Computed values

MACE-MPA-0 (machine-learned potential) gives Ga2SrTe4 (space group Cccm, orthorhombic) a shear modulus (Hill average) of 16.13 GPa, a Young's modulus (Hill average) of 39.84 GPa, a Poisson's ratio (Hill average) of 0.235, a longitudinal speed of sound in a polycrystal of 3.021 km/s, a transverse speed of sound in a polycrystal of 1.778 km/s and an elastic Debye temperature of 180.6 K.

PET-OMat-S (machine-learned potential) predicts that CoIr2Sc3 (space group Cmmm, orthorhombic) has a shear modulus (Hill average) of 70.24 GPa, a Young's modulus (Hill average) of 181.5 GPa, a Poisson's ratio (Hill average) of 0.292, a longitudinal speed of sound in a polycrystal of 4.946 km/s, a transverse speed of sound in a polycrystal of 2.680 km/s and an elastic Debye temperature of 350.7 K.

PET-OMat-S (machine-learned potential) predicts that ordered Y2NiSi0.5Ge1.5 (space group Cm, monoclinic) has a shear modulus (Hill average) of 55.66 GPa, a Young's modulus (Hill average) of 138.9 GPa, a highest zone-centre vibration of the computed cell of 295.4 cm⁻¹, an energy of mixing from Y2NiSi2 and Y2NiGe2 in the C2/m structure of 6.673 meV/atom, a Poisson's ratio (Hill average) of 0.248 and a longitudinal speed of sound in a polycrystal of 5.236 km/s.

EAM (force field) predicts that Ta3Ni2 (space group I4/mmm) has a shear modulus (Hill average) of 32.18 GPa, a Young's modulus (Hill average) of 89.57 GPa, an elastic constant C11 of 140.2 GPa, an elastic constant C12 of 132.3 GPa, an elastic constant C13 of 127.3 GPa and an elastic constant C33 of 207.9 GPa.

SevenNet-0 (machine-learned potential) gives Ga2AuPt (space group Pmc21, orthorhombic) (remark: doubtful: it relaxed to a cell whose proportions differ from the given one's by over 8%) a shear modulus (Hill average) of 15.98 GPa, a Young's modulus (Hill average) of 45.44 GPa, a Poisson's ratio (Hill average) of 0.422, a longitudinal speed of sound in a polycrystal of 3.069 km/s, a transverse speed of sound in a polycrystal of 1.128 km/s and an elastic Debye temperature of 146.7 K.

PBEsol predicts that ordered Cd0.75Zn0.25S0.25Te0.5Se0.25 (space group Pm, monoclinic) has a shear modulus (Hill average) of 15.27 GPa, a Young's modulus (Hill average) of 41.41 GPa, a highest zone-centre vibration of the computed cell of 251.5 cm⁻¹, an energy of mixing from Cd3ZnSTe3 and Cd3ZnSSe3 in the Amm2 structure of 16.90 meV/atom, a Poisson's ratio (Hill average) of 0.355 and a longitudinal speed of sound in a polycrystal of 3.497 km/s.

PET-OMat-S (machine-learned potential) gives Cu2NiRh (space group R-3m, rhombohedral) a shear modulus (Hill average) of 75.12 GPa, a Young's modulus (Hill average) of 197.6 GPa, an elastic constant C11 of 311.9 GPa, an elastic constant C12 of 129.9 GPa, an elastic constant C13 of 106.2 GPa and an elastic constant C33 of 299.2 GPa.

PET-OMat-S+D3(BJ) (machine-learned potential) gives aluminum sulfide (space group Cmc21, orthorhombic) a shear modulus (Hill average) of 28.04 GPa, a Young's modulus (Hill average) of 70.02 GPa and a Poisson's ratio (Hill average) of 0.249.

MACE-MPA-0+D3(BJ) (machine-learned potential) gives Mg2AgAuIn2Te6 (space group P1) a shear modulus (Hill average) of 10.77 GPa, a Young's modulus (Hill average) of 29.83 GPa, a highest zone-centre vibration of the computed cell of 252.5 cm⁻¹, an energy of mixing from MgAgInTe3 and MgAuInTe3 in the Cm structure of 0.713 meV/atom, a Poisson's ratio (Hill average) of 0.385 and a longitudinal speed of sound in a polycrystal of 3.198 km/s.

MACE-MPA-0 (machine-learned potential) predicts that Rb2Li2Zn2Te3S (space group C2) has a shear modulus (Hill average) of 9.87 GPa, a Young's modulus (Hill average) of 25.32 GPa, a highest zone-centre vibration of the computed cell of 364.9 cm⁻¹, an energy of mixing from RbLiZnTe2 and RbLiZnS2 in the I-4m2 structure of 14.94 meV/atom, a Poisson's ratio (Hill average) of 0.283 and a longitudinal speed of sound in a polycrystal of 2.811 km/s.

PET-OMat-S (machine-learned potential) gives CuCaBaN (space group Cmcm, orthorhombic) a shear modulus (Hill average) of 23.02 GPa, a Young's modulus (Hill average) of 58.03 GPa, a highest zone-centre vibration of the computed cell of 383.7 cm⁻¹, a Poisson's ratio (Hill average) of 0.260, a longitudinal speed of sound in a polycrystal of 4.024 km/s and a transverse speed of sound in a polycrystal of 2.290 km/s.

MACE-MPA-0 (machine-learned potential) gives Zr2HfN (space group Immm, orthorhombic) a shear modulus (Hill average) of 58.28 GPa, a Young's modulus (Hill average) of 150.7 GPa, a Poisson's ratio (Hill average) of 0.293, a longitudinal speed of sound in a polycrystal of 4.822 km/s, a transverse speed of sound in a polycrystal of 2.609 km/s and an elastic Debye temperature of 329.7 K.

LDA predicts that CuAgTlAlS4 (space group I-4) has a shear modulus (Hill average) of 23.14 GPa, a Young's modulus (Hill average) of 63.01 GPa, an elastic constant C11 of 96.15 GPa, an elastic constant C12 of 67.87 GPa, an elastic constant C13 of 66.06 GPa and an elastic constant C33 of 91.29 GPa.

PBEsol gives RbCuTe3 (space group C2/c) a shear modulus (Hill average) of 5.62 GPa, a Young's modulus (Hill average) of 15.78 GPa, a Poisson's ratio (Hill average) of 0.404, a longitudinal speed of sound in a polycrystal of 2.492 km/s, a transverse speed of sound in a polycrystal of 1.002 km/s and an elastic Debye temperature of 106.9 K.

MEAM (force field) gives Ni3V2 (space group Cmcm, orthorhombic) a shear modulus (Hill average) of 94.88 GPa, a Young's modulus (Hill average) of 246.6 GPa, a Poisson's ratio (Hill average) of 0.300, a longitudinal speed of sound in a polycrystal of 6.689 km/s, a transverse speed of sound in a polycrystal of 3.578 km/s and an elastic Debye temperature of 513.3 K.

MACE-MPA-0 (machine-learned potential) predicts that Ni5FeMn4 (space group C2/m, monoclinic) has a shear modulus (Hill average) of 44.26 GPa, a Young's modulus (Hill average) of 121.1 GPa, a Poisson's ratio (Hill average) of 0.368, a longitudinal speed of sound in a polycrystal of 5.295 km/s, a transverse speed of sound in a polycrystal of 2.418 km/s and an elastic Debye temperature of 349.8 K.

SevenNet-0+D3(BJ) (machine-learned potential) gives Hf2Zr3S7Se3 (space group Cm) a shear modulus (Hill average) of 22.86 GPa, a Young's modulus (Hill average) of 57.76 GPa and a Poisson's ratio (Hill average) of 0.264.

PET-MAD-S 1.6 (machine-learned potential) gives W2SiC (space group Pmm2, orthorhombic) a shear modulus (Hill average) of 99.97 GPa, a Young's modulus (Hill average) of 266.7 GPa, a Poisson's ratio (Hill average) of 0.334, a longitudinal speed of sound in a polycrystal of 5.553 km/s, a transverse speed of sound in a polycrystal of 2.773 km/s and an elastic Debye temperature of 393.7 K.

GFN1-xTB (tight binding) predicts that SnSi2Ge3 (space group Pm, monoclinic) has a shear modulus (Hill average) of 32.83 GPa, a Young's modulus (Hill average) of 85.51 GPa, a Poisson's ratio (Hill average) of 0.302 and a Vickers hardness (empirical estimate) of 4.958 GPa.

PET-OMAD-S (machine-learned potential) gives PdTi2Si2 (space group P4/mbm, tetragonal) a shear modulus (Hill average) of 93.08 GPa, a Young's modulus (Hill average) of 232.3 GPa, an elastic constant C11 of 279.7 GPa, an elastic constant C12 of 109.3 GPa, an elastic constant C13 of 103.8 GPa and an elastic constant C33 of 205.6 GPa.

MACE-MPA-0 (machine-learned potential) predicts that Co5Al3Ga3 (space group Imm2) has a shear modulus (Hill average) of 87.60 GPa, a Young's modulus (Hill average) of 222.5 GPa, a highest zone-centre vibration of the computed cell of 327.4 cm⁻¹, an energy of mixing from Co5Ga6 and Co5Al6 in the Immm structure of -0.957 meV/atom, a Poisson's ratio (Hill average) of 0.270 and a longitudinal speed of sound in a polycrystal of 6.284 km/s.

MACE-MPA-0 (machine-learned potential) gives rock-salt PbSe (space group Fm-3m) a shear modulus (Hill average) of 22.02 GPa, a Young's modulus (Hill average) of 56.55 GPa, an elastic constant C11 of 97.29 GPa, an elastic constant C12 of 16.83 GPa, an elastic constant C44 of 14.36 GPa and a Poisson's ratio (Hill average) of 0.284. Measurements on it find a shear modulus of 25.3 GPa (300 K, from measured sound speeds, ultrasonic pulse-echo), a Young's modulus of 64.8 GPa, a C11 of 124 GPa (300 K), a C12 of 19.3 GPa (300 K), a C44 of 15.91 GPa (298 K) and a Poisson's ratio of 0.29 (300 K, from measured sound speeds, ultrasonic pulse-echo).

PET-OMAD-S (machine-learned potential) gives Hf3GaN (space group Cmcm) a shear modulus (Hill average) of 83.50 GPa, a Young's modulus (Hill average) of 210.4 GPa, a Poisson's ratio (Hill average) of 0.260, a longitudinal speed of sound in a polycrystal of 4.485 km/s, a transverse speed of sound in a polycrystal of 2.554 km/s and an elastic Debye temperature of 334.9 K.

SevenNet-0 (machine-learned potential) predicts that ordered AgGaSe1.75S0.25 (space group P1, triclinic) has a shear modulus (Hill average) of 13.62 GPa, a Young's modulus (Hill average) of 37.25 GPa, a highest zone-centre vibration of the computed cell of 295.0 cm⁻¹, an energy of mixing from AgGaS2 and AgGaSe2 in the Pna21 structure of 0.879 meV/atom, a Poisson's ratio (Hill average) of 0.367 and a longitudinal speed of sound in a polycrystal of 3.501 km/s.